Simulation summary

When ordered ZrIn0.8Al0.2 (P4/mmm, #123) is calculated with r²SCAN, the calculated band gap is 0.00 eV.

We ran PBE0 on TiVO4 (C2221, #20) and found that its calculated band gap is 3.00 eV.

We ran HSE06 on ordered Ta0.5Nb0.5O2 (I41md, #109) and found that its calculated band gap is 0.84 eV.

We ran DD-RSH-CAM with spin-orbit coupling on CuAl3As2Te2 (P-4m2, #115) and found that its calculated band gap is 1.65 eV.

We ran HSE06 on NaLaSe4 (P4/nbm, #125) and found that its calculated band gap is 1.46 eV.

We ran r2SCAN+rVV10 on NaGe3SbTe5 (Cm, #8) and found that its calculated band gap is 0.64 eV.

When Ba2Ir3O8 (C2/m, #12) is calculated with HSE06, the calculated band gap is 1.39 eV.

We ran r2SCANh on monoclinic Li2SnO3 and found that its calculated band gap is 5.09 eV.

When vacancy-ordered double perovskite Rb2SnCl6 is calculated with HSE06, the calculated band gap is 3.89 eV. As measured, it has an optical gap of 4.42 eV (powder, diffuse reflectance).

We ran HSE06+D3 on In2BiAs (I-42d, #122) and found that its calculated band gap is 0.00 eV.

When ordered CdTe0.5Se0.5 (P-4m2, #115) is calculated with DD-RSH-CAM with spin-orbit coupling, the calculated band gap is 1.52 eV.

When MgCdTe2 (P-4m2) is calculated with HSE06, the calculated band gap is 2.29 eV.

When Sr4Fe3O10 (I4/mmm) is calculated with HSE06, the calculated band gap is 0.00 eV.

We ran HSE06 on Tl3IrCl6 (P21/c, #14) and found that its calculated band gap is 2.72 eV.

When Ti5Si3C (P63/mcm) is calculated with r²SCAN, the calculated band gap is 0.00 eV.

When Hf3SnO8 (P1, #1) is calculated with r2SCANh, the calculated band gap is 5.23 eV.